Simulation summary

stishovite (SiO<sub>2</sub>), substitutional P impurity at the O site (P<sub>O</sub>), under -3.6% of biaxial strain in the (001) plane, 1 in 16; PBE0@PBE (remark: doubtful); computed widest gap near the Fermi level: 2.500 eV [measured: undoped SiO2 (P42/mnm): optical gap 8.75 eV (single crystal, 290 K, optical absorption threshold)]
InBP<sub>2</sub> (R3m), (11-20) face, 7.4 Å film; LDA; electron affinity: 4.67 eV
Ca3VCAs2 (P-6m2); PBEsol; density of states within about 0.4 eV of the Fermi level: 0.616 states/eV per atom; spin polarisation near the Fermi level: 23.03 %; largest spin moment on one atom: 1.788 μB
Zr<sub>8</sub>CN<sub>7</sub> (P-1), substitutional S impurity at the N site (S<sub>N</sub>) (site 2 of 4), 1 in 14; MACE-MPA-0 (machine-learned potential); substitution energy: 1.71 eV